DFT results

C11b Ti2Pd, Zr_Ti center, sublattice concentration 1/18 by r²SCAN+rVV10 => DOS within ~0.4 eV of EF 0.687 states/eV per atom
CrAl8 intermetallic (I4/mmm, no. 139), neutral V_Al center (next to 10 Al and 2 Cr), supercell size: 27 atoms, chemical potential limit: Cr-rich by r2SCAN => defect formation energy 0.81 eV
LiNbOsSn intermetallic (F-43m, no. 216), (110) facet, 11.1 Å thick film by HISS => electron work function 3.87 eV
chromium silver sulfide (Cr2AgS4) (C2/m, no. 12), (001) facet, 10.5 Å thick film by HSE12 => net magnetic moment μ 0.43 μ_B/atom
RhCo2Ni3Al6 (P4/mmm) by BEEF-vdW => DOS within ~0.4 eV of EF 0.452 states/eV per atom, spin polarization P close to the Fermi level 6.22 %, maximum local spin moment 0.542 μB
WAl intermetallic (P4/nmm, no. 129), (001) facet, 11.6 Å thick film by r2SCAN => E_surf 1.31 J m-2
yttrium tin selenide (Y5SnSe4) (I4/m, no. 87), (100) facet, 18.3 Å thick film by r2SCAN => E_surf 0.78 J m-2
U2AsN2 (P-3m1, no. 164), (11-20) facet, 7.6 Å thick film by optB86b-vdW+SOC (remark: doubtful) => electron work function 3.31 eV
chalcopyrite BeGeN2, (110) facet, 4.4 Å thick film by PBEsol => theoretical electronic band gap 1.02 eV [observed: bulk BeGeN2 (Pmc21): band gap 4.9 eV (powder, diffuse reflectance)]
ScZn2Ga (P4/mmm), In substituting for Ga, 1 in 8 by r2SCAN => DOS within ~0.4 eV of EF 0.511 states/eV per atom
ordered Cd0.5Zn0.5I2 (P-4m2, no. 115), Cu_Zn center, sublattice concentration 1/4 by r²SCAN+D3(BJ) (remark: doubtful) => total spin moment ms of the cell 0.333 μB, maximum local spin moment 0.129 μB
Cs4BeAsP (R3m, no. 160) by r2SCAN => harmonic average of the effective mass of holes over crystal directions 1.305 m_e, shear modulus (VRH average) 6.40 GPa, E_VRH 16.75 GPa, mixing enthalpy with respect to R-3m Cs4BeP2 and R-3m Cs4BeAs2 0.307 meV per atom, VRH Poisson's ratio 0.308, vL (polycrystal) 2.517 km s⁻¹